| compound | space group | system | functional | cell volume per atom [Å³/atom] | expt. |
|---|---|---|---|---|---|
| TiSe | P63/mmc | - | r2SCAN | 17 | volume 17.06 Å³/atom (diffraction) |
| rhombohedral ordered Hg0.4Zn0.6S | R3m | under uniaxial strain of +1% in the [11-20] direction | Stillinger-Weber (force field) | 22 | - |